First-principles data

Experimentally, FeB4 (orthorhombic Pnnm) has a = 4.579, b = 5.298, c = 2.999 Å (single crystal X-ray diffraction, on the paper's own axes). With PBEsol, we obtain for FeB4 [Pnnm] (-3% biaxial strain in the (010) plane) a lattice constant a of 4.334 Å, a lattice constant b of 5.342 Å, a lattice constant c of 2.902 Å, a density of 4.897 g/cm³, a mean distance to the nearest neighbour of 1.759 Å and a shortest distance from B to its first shell of neighbours of 1.705 Å.
With PBE, we obtain for TaVN$_2$ [Imm2] a lattice constant a of 2.876 Å, a lattice constant b of 11.13 Å, a lattice constant c of 4.941 Å, a density of 10.91 g/cm³, a mean distance to the nearest neighbour of 2.127 Å and a shortest distance from V to its first shell of neighbours of 2.129 Å.
With PBE, we obtain for YScGa$_4$N$_6$ [Cm] (-2.4% biaxial strain in the (001) plane) a lattice constant a of 5.719 Å, a lattice constant b of 9.932 Å, a lattice constant c of 5.391 Å, a density of 5.388 g/cm³, a mean distance to the nearest neighbour of 1.985 Å and a shortest distance from Y to its first shell of neighbours of 2.226 Å.
When Nb (bcc, Im-3m) at ambient pressure is measured, a = 3.3 Å (273 K). When Nb (cubic, Im-3m) at ambient pressure is measured, the density is 8.57 g/cm³ (298 K). With PBEsol, we obtain for body-centered cubic Nb (at 6 GPa) a lattice constant a of 3.233 Å, a density of 9.133 g/cm³, a mean distance to the nearest neighbour of 2.800 Å, a shortest distance from Nb to its first shell of neighbours of 2.800 Å, a longest distance from Nb to its first shell of neighbours of 2.800 Å and a change in volume of -3.061 %.
With rev-vdW-DF2, we obtain for ordered Sn$_{0.5}$Ge$_{0.5}$Te [Pmn2$_1$] (at 4 GPa) a lattice constant a of 4.194 Å, a lattice constant b of 11.55 Å, a lattice constant c of 4.438 Å, a density of 6.895 g/cm³, a mean distance to the nearest neighbour of 2.865 Å and a shortest distance from Ge to its first shell of neighbours of 2.757 Å.
With PBEsol, we obtain for CoAg2Cu [Ama2] a lattice constant a of 4.322 Å, a lattice constant b of 9.549 Å, a lattice constant c of 5.404 Å, a density of 10.07 g/cm³, a mean distance to the nearest neighbour of 2.561 Å and a shortest distance from Cu to its first shell of neighbours of 2.488 Å.
With PBEsol, we obtain for Sc2InGaO6 [P-6m2] a lattice constant a of 3.402 Å, a lattice constant c of 11.87 Å, a density of 5.173 g/cm³ and a mean distance to the nearest neighbour of 2.028 Å.
Calculations on CdPbAsCl [P3m1] (at 4.5 GPa) with rev-vdW-DF2 yield a lattice constant a of 3.429 Å, a lattice constant c of 19.01 Å, a density of 7.379 g/cm³, a mean distance to the nearest neighbour of 2.802 Å, a shortest distance from Pb to its first shell of neighbours of 2.823 Å and a longest distance from Pb to its first shell of neighbours of 3.429 Å.
Measurements on unstrained RbMgF3 (6-layer polytype, P63/mmc) find a = 5.837, c = 14.209 Å (single crystal, 301 K, single-crystal X-ray diffraction). With PBEsol, we obtain for hexagonal RbMgF$_3$ [P6$_3$/mmc] (+2.4% biaxial strain in the (0001) plane) a lattice constant a of 5.969 Å, a lattice constant c of 14.05 Å, a density of 3.833 g/cm³, a mean distance to the nearest neighbour of 2.193 Å, a shortest distance from Rb to its first shell of neighbours of 2.875 Å and a longest distance from Rb to its first shell of neighbours of 3.054 Å.
With PBEsol, we obtain for ordered Hf$_{0.5}$Zr$_{0.5}$SiO$_4$ [I$\bar{4}$m2] (at 20 GPa) a lattice constant a of 6.403 Å, a lattice constant c of 5.850 Å, a density of 6.285 g/cm³, a mean distance to the nearest neighbour of 1.672 Å, a shortest distance from Hf to its first shell of neighbours of 2.040 Å and a longest distance from Hf to its first shell of neighbours of 2.211 Å.
Calculations on ScIn2GaO6 [R3] with PBE yield a lattice constant a of 5.391 Å, a lattice constant c of 14.38 Å, a density of 6.062 g/cm³ and a mean distance to the nearest neighbour of 2.048 Å.
With PBEsol, we obtain for GeSi$_2$O$_6$ [C2] (+2.4% uniaxial strain along [001]) a lattice constant a of 8.601 Å, a lattice constant b of 4.912 Å, a lattice constant c of 5.637 Å, a density of 3.135 g/cm³, a mean distance to the nearest neighbour of 1.640 Å and a shortest distance from Si to its first shell of neighbours of 1.623 Å.